Calculations on F$_{2}$INaPb in P2$_{1}$/m, No. 11 with HSE06+D3 yield a volume of 22.9 Å³ per atom. Calculations on B2 RuV in Pm$\bar{3}$m, No. 221 with r²SCAN yield a volume of 13.4 Å³ per atom. As measured, it has a volume of 13.37 Å³/atom (diffraction). Calculations on ordered Rb$_{0.2}$Li$_{0.8}$Cl in I$\bar{4}$, No. 82 with HSE yield a volume of 24.1 Å³ per atom. With GGA-PBE, we obtain for β-tungsten diphosphide a volume of 14.9 Å³ per atom. As measured, WP2 (Cmc21) has a volume of 14.64 Å³/atom (diffraction).